Calculated properties

formula  space group  case  experiment  method  volume [Å³/atom]
alpha-Sn  Fd-3m  -  volume 34.19 Å³/atom (diffraction)  GFN1-xTB (tight binding)  34.4
tetragonal Ca2FeO2Cl2  I4/mmm  -  -  MACE-MPA-0 (machine-learned potential)  16.8
trigonal In3Ga2AlN6  P3m1  -  -  PBEsol  13.2
monoclinic Ga4PAs2Sb  Pm  -  -  PET-MAD-S 1.6 (machine-learned potential)  23.6
tetragonal ordered Sc0.5Al0.5N  P4/mmm  -  -  PET-OMat-S (machine-learned potential)  10.2
B2 VRu  Pm-3m  -2% biaxial strain in the (001) plane  unstrained VRu (Pm-3m): volume 13.37 Å³/atom (diffraction)  r²SCAN  13.2
ordered chalcopyrite ZnSnP2  -  -  -  PBE  23.7
PtRu3  R-3m  -  -  SevenNet-l3i5 (machine-learned potential)  14.4